{"formula": "Sn₃ZnO₄", "case": "2D sheet, +1.5% in-plane biaxial strain", "xc": "GGA-PBE", "conduction-band effective mass [m_0]": 0.57}
{"formula": "K₂SbNbO₆", "sg": "Fm3̄m", "xc": "GGA-PBEsol", "conduction-band effective mass [m_0]": 0.35}
{"formula": "Na₃NbO₈", "sg": "I4̄2m", "xc": "r²SCAN", "conduction-band effective mass [m_0]": 2.57}
{"formula": "Ga₄ScAlN₆", "sg": "Cm", "xc": "GGA-PBE", "conduction-band effective mass [m_0]": 0.21}
{"formula": "Pb₆S₅Te", "sg": "P3m1", "xc": "GGA-PBEsol", "conduction-band effective mass [m_0]": 0.27}
{"formula": "wurtzite GaN", "sg": "P63mc", "case": "-1% biaxial strain in the (0001) plane", "xc": "r²SCAN", "conduction-band effective mass [m_0]": 0.19, "measured": "unstrained GaN (wurtzite, P63mc): electron mass = 0.2 m_e"}
{"formula": "YAlN₂", "sg": "P4/mmm", "xc": "GGA-PBEsol", "conduction-band effective mass [m_0]": 0.10}
{"formula": "RbK₅Cl₆", "sg": "C2/m", "case": "ε_biax = +1.5% in the (100) plane", "xc": "GGA-PBEsol", "conduction-band effective mass [m_0]": 0.44}
{"formula": "PbSiN2", "sg": "P3m1", "case": "+0.5% biaxial strain in the (0001) plane", "xc": "DFT-LDA", "remark": "doubtful", "conduction-band effective mass [m_0]": 0.59}
{"formula": "GeSiO4", "sg": "C2221", "case": "+1% uniaxial strain along [001]", "xc": "GGA-PBE", "conduction-band effective mass [m_0]": 0.53}
{"formula": "InAlZnO₄", "sg": "R3m", "case": "(0001) in-plane biaxial strain of +2%, no out-of-plane cell relaxation", "xc": "GGA-PBE", "conduction-band effective mass [m_0]": 0.23}
{"formula": "ScGa5Al2O12", "sg": "R3", "xc": "vdW-DF", "conduction-band effective mass [m_0]": 0.32}
{"formula": "YIn₄N₅", "sg": "I4/m", "case": "ε_biax = -1.5% in the (001) plane", "xc": "mBJ", "conduction-band effective mass [m_0]": 0.18}
{"formula": "GeSi₂N₄", "sg": "P2₁/m", "case": "ε_biax = -1% in the (010) plane", "xc": "GGA-PBEsol", "remark": "doubtful", "conduction-band effective mass [m_0]": 0.48}
{"formula": "Ge₂PBr", "case": "2D sheet, uniaxial strain of +1.2% parallel to the shortest primitive vector", "xc": "GGA-PBE", "conduction-band effective mass [m_0]": 0.17}
{"formula": "LaBiAl₂O₆", "sg": "P4/nbm", "xc": "r²SCAN", "conduction-band effective mass [m_0]": 0.59}
{"formula": "Zn₂CdSe₃", "sg": "Cmc2₁", "xc": "DFT-LDA", "conduction-band effective mass [m_0]": 0.07}
{"formula": "MgCd₅S₃Se₃", "sg": "P3m1", "xc": "GGA-PBEsol", "conduction-band effective mass [m_0]": 0.10}
{"formula": "KLaSiS₄", "sg": "P2₁/m", "xc": "r²SCAN", "conduction-band effective mass [m_0]": 1.69}
{"formula": "AuCuCl2", "sg": "P3m1", "xc": "WC", "conduction-band effective mass [m_0]": 0.20}
{"formula": "ruthenium tetroxide (RuO₄)", "sg": "C2/c", "case": "P = 8 GPa", "xc": "vdW-DF-C09", "conduction-band effective mass [m_0]": 1.53}
{"formula": "titanium dioxide (TiO₂)", "sg": "R3̄m", "xc": "GGA-PBEsol", "conduction-band effective mass [m_0]": 0.94, "measured": "TiO2 (anatase, I41/amd): electron mass = 1 m_e (approximate)"}
{"formula": "ordered CsCl₀.₅Br₀.₅", "sg": "P4/mmm", "xc": "GGA-PBEsol", "conduction-band effective mass [m_0]": 0.31}
{"formula": "B4 magnesium sulfide", "xc": "GGA-PBEsol", "remark": "doubtful", "conduction-band effective mass [m_0]": 0.26}
{"formula": "Na2KS3", "sg": "Amm2", "xc": "GGA-PBE", "conduction-band effective mass [m_0]": 0.50}
{"formula": "HfSiC₂", "sg": "P3m1", "xc": "WC", "conduction-band effective mass [m_0]": 0.65}
{"formula": "BaSrZr2O6", "sg": "P4/mmm", "case": "-1.5% biaxial strain in the (001) plane", "xc": "GGA-PBE", "conduction-band effective mass [m_0]": 0.48}
{"formula": "Ba₃O₂Se", "sg": "P3̄m1", "xc": "GGA-PBEsol", "conduction-band effective mass [m_0]": 0.44}
{"formula": "BeCd₃Zn₃Se₇", "sg": "R3m", "xc": "GGA-PBEsol", "conduction-band effective mass [m_0]": 0.09}
{"formula": "Cs₆OI₄", "sg": "R3̄c", "xc": "DFT-LDA", "conduction-band effective mass [m_0]": 0.30}
{"formula": "ordered Hf₀.₅Zr₀.₅O₂", "sg": "P2₁/m", "xc": "GGA-PBEsol", "conduction-band effective mass [m_0]": 0.82}
{"formula": "PbMgSSe", "sg": "R3m", "xc": "GGA-PBE", "conduction-band effective mass [m_0]": 0.38}